tetragonal Mg2Si(100) surface in P4/nmm, thickness t = 4.1 Å by sX-LDA (remark: doubtful) -> calculated direct band gap 0.215 eV [experiment: bulk Mg2Si (Fm-3m): smallest direct gap = 2.17 eV (roughly, at 77 K, by reflectivity)]
orthorhombic IrPdSi2(010) surface in Pmc2_1, thickness t = 12.1 Å by vdW-DF -> DOS within ~0.2 eV of EF 0.225 states/eV per atom